Calculated properties

* InCrS₃, neutral sulfur vacancy (next to 1 Cr and 2 In) in a sheet, 20-atom cell: HSE06 calculated largest gap near EF 1.296 eV, calculated energy separation between the highest filled and lowest empty states 1.296 eV, net spin magnetic moment per cell 12 μB, maximum local spin moment 3.027 μB
* Hf₂TiGeO₈ (P2/m, no. 10), neutral titanium-on-hafnium antisite, 24-atom cell: HSE06 calculated largest gap near EF 3.702 eV, calculated energy separation between the highest filled and lowest empty states 3.702 eV
* GeBi₂Te₄ (R-3m, no. 166), potassium replacing bismuth, 1 in 8: LDA calculated largest gap near EF 0.702 eV, calculated energy separation between the highest filled and lowest empty states 0.000 eV; vs expt.: undoped GeBi2Te4 (R-3m): band gap = 0.18 eV
* RbNaPtF₆ (P312, no. 149), neutral interstitial rubidium, 27-atom cell: LDA calculated largest gap near EF 2.223 eV, calculated energy separation between the highest filled and lowest empty states 0.000 eV
* ZrS₂I₂ (C2/m, no. 12): r2SCAN calculated largest gap near EF 1.587 eV, calculated energy separation between the highest filled and lowest empty states 1.587 eV
* Y₂NiZnO₆ (R-3, no. 148): HSE06 calculated largest gap near EF 2.723 eV, calculated energy separation between the highest filled and lowest empty states 2.723 eV
* lanarkite-type dilead molybdate, tungsten replacing molybdenum, 16.7% W: LC-ωPBE (remark: doubtful: the cell isn't fully relaxed) calculated largest gap near EF 8.922 eV, calculated energy separation between the highest filled and lowest empty states 8.922 eV; vs expt.: undoped Pb2MoO5 (C2/m): band gap = 4.25 eV (single crystal, optical absorption edge)
* Mg₆SiO₈ (Fm-3m, no. 225), aluminum replacing magnesium, 1 in 12: HSE06 calculated largest gap near EF 6.123 eV, calculated energy separation between the highest filled and lowest empty states 0.000 eV
* Lu₄Zr₃O₁₂ (P-1, no. 2), neutral oxygen vacancy (site 6 of 6), 38-atom cell: r2SCAN calculated largest gap near EF 3.086 eV, calculated energy separation between the highest filled and lowest empty states 1.367 eV
* hexagonal lithium peroxide (P6₃/mmc, no. 194): HSE06 calculated largest gap near EF 4.681 eV, calculated energy separation between the highest filled and lowest empty states 4.681 eV; vs expt.: optical gap = 3.0 eV (powder, 295 K, UV/Vis diffuse reflectance)
* strontium orthogermanate (Sr₂GeO₄) (Ama2, no. 40): evGW0@PBEsol calculated largest gap near EF 5.407 eV, calculated energy separation between the highest filled and lowest empty states 5.407 eV
* CdHg₂ZnTe₄ (P-4m2, no. 115), antimony replacing cadmium, 1 in 4: r2SCAN calculated largest gap near EF 0.314 eV, calculated energy separation between the highest filled and lowest empty states 0.000 eV
* CuZnP₂O₇ (C2, no. 5): HSE06 (remark: doubtful) calculated largest gap near EF 3.524 eV
* GaBNP, neutral Ga-on-B antisite in a sheet, 32-atom cell: HSE06 calculated largest gap near EF 2.124 eV, calculated energy separation between the highest filled and lowest empty states 2.124 eV
* LiNbO3-type zinc metatitanate (R3c, no. 161), nickel replacing titanium, 1 in 8: HSE06 calculated largest gap near EF 2.539 eV, calculated energy separation between the highest filled and lowest empty states 2.539 eV; vs expt.: undoped ZnTiO3 (R-3): band gap = 3.1 eV
* SnGe₂Si₄ (Cm, no. 8), bismuth replacing tin (next to 4 Si), 1 in 6: HSE06 calculated largest gap near EF 0.316 eV, calculated energy separation between the highest filled and lowest empty states 0.000 eV